Simulation summary

## tetragonal CuCd2GaSe4 (space group I-42m)
HSE06 results
calculated least direct gap: 1.36 eV

## monoclinic Sr2ScNbO6 (space group P21/c)
HSE06 results
calculated least direct gap: 4.61 eV

## trigonal Li2Cd2W2O9 (space group P-3c1)
HSE06 results
calculated least direct gap: 3.99 eV
calculated band gap with spin-orbit coupling: 3.93 eV
density: 6.53 g/cm³
energy above competing phases: 52 meV/atom

## AgIn2AsTe2 (space group I-4m2)
HSE06 results
calculated least direct gap: 0.49 eV
calculated band gap with spin-orbit coupling: 0.30 eV
density: 5.75 g/cm³
energy above competing phases: 13 meV/atom

## cubic MgHg3S4 (space group P-43m)
HSE06 results
calculated least direct gap: 1.34 eV

## Ni2In-type CaF2 (space group P63/mmc)
HSE06 results
calculated least direct gap: 8.32 eV
observed: CaF2 (Fm-3m): smallest direct gap = 12.1 eV (far-UV reflectance)

## SnH3CPO3 (space group P21/c)
HSE06 results
calculated least direct gap: 4.90 eV

## rhombohedral CaPb3Te4 (space group R-3m)
HSE06 results
calculated least direct gap: 1.47 eV
calculated band gap with spin-orbit coupling: 0.53 eV

## orthorhombic Hf2ZrN4 (space group Cmcm)
HSE06 results
calculated least direct gap: 1.00 eV

## 4H-Ge (space group P63/mmc)
HSE06 results
calculated least direct gap: 0.55 eV

## orthorhombic Ca3Mo2O7 (space group Cmc21)
HSE06 results
calculated least direct gap: 1.69 eV
density: 4.67 g/cm³
energy above competing phases: 34 meV/atom

## trigonal Mo2SeS3 (space group P3m1)
HSE06 results
calculated least direct gap: 1.61 eV

## monoclinic AlNbO4 (space group C2/m)
r2SCAN results
calculated least direct gap: 3.77 eV

## triclinic Lu8CrGe3O20 (space group P1)
HSE06 results
calculated least direct gap: 4.09 eV

## CaMg2N2 (space group P-3m1)
HSE06 results
calculated least direct gap: 3.30 eV
observed: band gap = 3.2 eV (trigonal P-3m1, powder, 300 K, diffuse reflectance)

## tetradymite-type Bi2Te2Se (space group R-3m)
HSE06 results
calculated least direct gap: 0.72 eV
observed: band gap = 0.3 eV (n-type)